formula, space group, system, method, remark, result, experiment
Hf5CN4, I4/mmm, "neutral missing N atom (v_N) (site 1 of 2), 50 atoms per supercell", HISS, -, electronic density of states near the Fermi level (within about 0.4 eV) 0.224 states/eV per atom, -
Sr4MgZn3, Pmm2, "neutral Zn vacancy (7-fold site), 32-atom cell", optPBE-vdW, -, electronic density of states near the Fermi level (within about 0.4 eV) 0.933 states/eV per atom, -
Ni5B3, Fmmm, "substitutional Zn on the Ni site (Zn_Ni) (4-fold site), substituted fraction x = 1/20", r²SCAN, -, electronic density of states near the Fermi level (within about 0.4 eV) 0.465 states/eV per atom, -
FeCo7, P-6m2, "Al substituting for Co (site 3 of 4), 3.57% Al", r²SCAN, -, electronic density of states near the Fermi level (within about 0.4 eV) 0.763 states/eV per atom; spin polarization near the Fermi level -65.21 %; net spin magnetisation per cell 58.43 μ_B; highest spin magnetic moment among all atomic sites 2.856 μ_B, -
La2Au4AgGa3, C222, -, HSE06, -, electronic density of states near the Fermi level (within about 0.4 eV) 0.469 states/eV per atom, -
BaSrPt2Ga2, P-3m1, "substitutional La on the Ba site (La_Ba), substituted fraction x = 1/4", optB86b-vdW, -, electronic density of states near the Fermi level (within about 0.4 eV) 0.686 states/eV per atom, -
Zr4NbZn5, P4/mmm, -, vdW-DF2, -, electronic density of states near the Fermi level (within about 0.4 eV) 0.662 states/eV per atom, -
Pt2NiCu5, Pmmm, "neutral missing Cu atom (v_Cu) (site 3 of 4), 32 atoms per supercell", r²SCAN, -, electronic density of states near the Fermi level (within about 0.4 eV) 0.843 states/eV per atom, -
Ti2Co3Al, P4/mmm, "neutral Al-on-Ti antisite (Al_Ti), 24 atoms per supercell", PBEsol, -, electronic density of states near the Fermi level (within about 0.4 eV) 0.763 states/eV per atom; spin polarization near the Fermi level 20.42 %; net spin magnetisation per cell 6.449 μ_B; highest spin magnetic moment among all atomic sites 0.773 μ_B, -
ScRhAu2, P4/mmm, "neutral missing Rh atom (v_Rh), 32 atoms per supercell", r²SCAN, -, electronic density of states near the Fermi level (within about 0.4 eV) 0.334 states/eV per atom, -
Ti3Mn8Al, P3m1, -, HSE06, -, electronic density of states near the Fermi level (within about 0.4 eV) 0.677 states/eV per atom, -
Sc3N2, P-3m1, -, PBEsol, -, electronic density of states near the Fermi level (within about 0.4 eV) 0.358 states/eV per atom, -
Ba3Pt4Sn4, I-42m, "La substituting for Ba, 1 in 9", r2SCAN+SOC, -, electronic density of states near the Fermi level (within about 0.4 eV) 0.571 states/eV per atom, -
AuCu2In, I-4m2, -, optPBE-vdW, -, electronic density of states near the Fermi level (within about 0.4 eV) 0.288 states/eV per atom, -
PdNi7, Fm-3m, "neutral Ni-on-Pd antisite (Ni_Pd), 32 atoms per supercell", HSE06, "doubtful: the run may have ended in a false, metastable or unconverged electronic or spin state", electronic density of states near the Fermi level (within about 0.4 eV) 0.330 states/eV per atom; spin polarization near the Fermi level -44.91 %; net spin magnetisation per cell 26.88 μ_B; highest spin magnetic moment among all atomic sites 1.152 μ_B, -
Zr4InN3, P63/mmc, "substitutional O on the N site (O_N) (site 2 of 2), substituted fraction x = 1/18", TM, -, electronic density of states near the Fermi level (within about 0.4 eV) 0.323 states/eV per atom, -
Nb2Ru4LiIn, P4/mmm, -, PBEsol, -, electronic density of states near the Fermi level (within about 0.4 eV) 0.763 states/eV per atom; mixing enthalpy with respect to Fm-3m NbRu2Li and Fm-3m NbRu2In 31.82 meV/atom, -
InGa4As2Sb3, R3m, "substitutional P on the Sb site (P_Sb) (site 3 of 3), substituted fraction x = 1/9", SOGGA11, -, electronic density of states near the Fermi level (within about 0.4 eV) 0.039 states/eV per atom, -
Pt4AgZn5, P4/mmm, "neutral Pt vacancy (site 2 of 2), 40-atom cell", PBEsol, -, electronic density of states near the Fermi level (within about 0.4 eV) 0.245 states/eV per atom, -
Au3Cu5Sn8, P-3m1, "neutral missing Sn atom (v_Sn) (site 4 of 4), 48 atoms per supercell", HSE06, -, electronic density of states near the Fermi level (within about 0.4 eV) 0.298 states/eV per atom, -
Cu4In3Sn3Sb2, Cm, -, r²SCAN, -, electronic density of states near the Fermi level (within about 0.4 eV) 0.349 states/eV per atom, -
Ca2MgZn3, R-3m, -, HSEsol, -, electronic density of states near the Fermi level (within about 0.4 eV) 0.482 states/eV per atom, -
Fe3Te4, R-3, -, GAM, -, electronic density of states near the Fermi level (within about 0.4 eV) 0.834 states/eV per atom; spin polarization near the Fermi level -21.15 %; highest spin magnetic moment among all atomic sites 2.615 μ_B, -
Ti4AuAsN2, P-6m2, "substitutional Ge on the As site (Ge_As), substituted fraction x = 1/4", optB88-vdW, -, electronic density of states near the Fermi level (within about 0.4 eV) 0.582 states/eV per atom, -
Ta3Mo, P-1, "neutral missing Mo atom (v_Mo), 32 atoms per supercell", AM05, -, electronic density of states near the Fermi level (within about 0.4 eV) 1.073 states/eV per atom, -
RuRh6Pd, P4/mmm, "neutral missing Rh atom (v_Rh) (next to 2 Pd, 8 Rh and 2 Ru), 32 atoms per supercell", LDA (VWN), -, electronic density of states near the Fermi level (within about 0.4 eV) 1.286 states/eV per atom, -
Hf2ZrPd9, P4/mmm, "neutral H interstitial defect (H_i), 24 atoms per supercell", HSE06, "doubtful: the average over energy may be far from the value at the Fermi level itself, and can even change the other way", electronic density of states near the Fermi level (within about 0.4 eV) 0.162 states/eV per atom, -
Ta5Ga2C3, R-3m, -, vdW-DF2, -, electronic density of states near the Fermi level (within about 0.4 eV) 0.290 states/eV per atom, -
Hf6CN2, P-31m, "neutral H interstitial defect (H_i), 27 atoms per supercell", r²SCAN, -, electronic density of states near the Fermi level (within about 0.4 eV) 0.587 states/eV per atom, -
Sn2GeSi, Cm, -, LDA, "doubtful: the average over energy may be far from the value at the Fermi level itself, and can even change the other way", electronic density of states near the Fermi level (within about 0.4 eV) 0.065 states/eV per atom, -
NdCrO4, I41/amd, -, HSE06, -, electronic density of states near the Fermi level (within about 0.4 eV) 0.446 states/eV per atom; spin polarization near the Fermi level 100 %; highest spin magnetic moment among all atomic sites 2.869 μ_B, "ordered moment 0.66 μB (for Cr, 2 K, powder neutron diffraction)"
Au3Ag12In, P4/mmm, "neutral Ag vacancy (site 1 of 5), 32-atom cell", PBEsol, -, electronic density of states near the Fermi level (within about 0.4 eV) 0.282 states/eV per atom, -